DFT results

Task: estimate the HSEsol result for BeHgS2 (P-6m2).
Answer: calculated direct gap E_g,dir 0.590 eV

Q: What does PBE+D3(BJ) give for Li6MgO4 (P63mc)?
A: The calculated direct gap E_g,dir is 4.232 eV.

Q: What does HSE06@PBE give for La2SSe2 (P-6m2)?
A: The calculated direct gap E_g,dir is 2.424 eV.

In experiments on O2Si (P42/mnm), the optical gap is 8.75 eV (single crystal, 290 K, optical absorption threshold).
Q: What does PBEsol+D3(BJ) give for beta-cristobalite O2Si (Fd-3m)?
A: The calculated direct gap E_g,dir is 5.463 eV.

Task: estimate the HSE06@PBE result for ordered In0.5Al0.5P0.25As0.75 (Cm) (ε_[010] = -2.4%, uniaxial).
Answer: calculated direct gap E_g,dir 1.483 eV

Task: estimate the PW91 result for ordered Cd0.5Zn0.5S (P-4m2).
Answer: calculated direct gap E_g,dir 1.345 eV

Q: What does DFT-PBEsol give for O5SbTa (Amm2) (-2.4% strain along [010], no Poisson relaxation)?
A: The calculated direct gap E_g,dir is 2.121 eV.

Task: estimate the mBJ result for Al2O6SrTi (I-42m).
Answer: calculated direct gap E_g,dir 2.278 eV

Task: estimate the HSE06@PBE result for ordered Na0.5Li0.5Te0.25Se0.75 (P3m1).
Answer: calculated direct gap E_g,dir 0.767 eV

Q: What does HSE06@PBE give for Mg5PbS3Se3 (Cm) (external pressure of 8 GPa)?
A: The calculated direct gap E_g,dir is 2.619 eV.

Task: estimate the DFT-PBE result for LaNiO3Rb (Imm2) (external pressure of 2 GPa) (remark: doubtful: the gap is so narrow that the bands may be crossed or inverted).
Answer: calculated direct gap E_g,dir 0.105 eV

In experiments on Mg0.25Zn0.75O (alloy, P63mc), the band gap is 3.83 eV (film, optical absorption).
Q: What does DFT-PBEsol give for ordered Mg0.25Zn0.75O (P3m1)?
A: The calculated direct gap E_g,dir is 0.974 eV.

In the lab, Cd0.25Zn0.75O (alloy, P63mc) shows a band gap of 2.46 eV (film, near-band-edge luminescence).
Task: estimate the DFT-PBEsol result for ordered Cd0.25Zn0.75O (P3m1) (ε_[0001] = +1.5%, uniaxial) (remark: doubtful: the gap is so narrow that the bands may be crossed or inverted).
Answer: calculated direct gap E_g,dir 0.106 eV

Q: What does DFT-PBE give for ordered PbS0.5Se0.25Te0.25 (Pm)?
A: The calculated direct gap E_g,dir is 0.402 eV.

Q: What does DFT-HSE06 give for a sheet of ZrPtS2Te2 (remark: doubtful: the gap is so narrow that the bands may be crossed or inverted)?
A: The calculated direct gap E_g,dir is 1.031 eV.

Q: What does DFT (LDA) give for ZrRuN2 (R-3m)?
A: The calculated direct gap E_g,dir is 0.693 eV.

Q: What does DFT (LDA) give for Sn3Zn5Se7Te (Pm)?
A: The calculated direct gap E_g,dir is 1.360 eV.

Task: estimate the PBE0@PBE result for SnSi3 (P-4m2).
Answer: calculated direct gap E_g,dir 1.574 eV

Q: What does HSE03 give for InGa2AlAs4 (Cm) (on the lattice of InGa2AlP4)?
A: The calculated direct gap E_g,dir is 1.389 eV.

Q: What does DFT-PBEsol give for CSn (P63mc)?
A: The calculated direct gap E_g,dir is 0.870 eV.

Task: estimate the PBE0@PBE result for a two-dimensional crystal of Ga2In4SSe5.
Answer: calculated direct gap E_g,dir 3.320 eV

Task: estimate the PBE+D3 result for CGe2O2 (I-4m2).
Answer: calculated direct gap E_g,dir 1.384 eV

Task: estimate the HSE06@PBE result for ordered Ga0.5Al0.5N (P3m1).
Answer: calculated direct gap E_g,dir 3.930 eV

Task: estimate the GW (G0W0@PBE) result for Na2Se (P63/mmc) (external pressure of 0.5 GPa).
Answer: calculated direct gap E_g,dir 2.363 eV

Q: What does DFT-HSE06 give for Al5PAs4 (R3m)?
A: The calculated direct gap E_g,dir is 2.870 eV.

Task: estimate the DFT (LDA) result for AlPS4 (P-42c).
Answer: calculated direct gap E_g,dir 2.509 eV

Task: estimate the revPBE result for Al2LaO6Sc (R32).
Answer: calculated direct gap E_g,dir 3.869 eV

Experiment gives C (Fd-3m) a smallest direct gap of 7.4 eV (diamond, single crystal, 300 K, type IIa, optical).
Q: What does GFN1-xTB (tight binding) give for cubic diamond (C)?
A: The calculated direct gap E_g,dir is 6.040 eV.

Q: What does WC give for AlInO3 (P63/mmc) (external pressure of 6 GPa)?
A: The calculated direct gap E_g,dir is 2.598 eV.

Task: estimate the GLLB-SC result for γ-Ge3N4.
Answer: calculated direct gap E_g,dir 3.553 eV

Q: What does PBE0@PBE give for InLaO4Sr (I4mm)?
A: The calculated direct gap E_g,dir is 5.803 eV.

Q: What does DFT-PBE give for Ag2O3 (Fdd2) (+2.4% strain along [001], no Poisson relaxation)?
A: The calculated direct gap E_g,dir is 0.579 eV.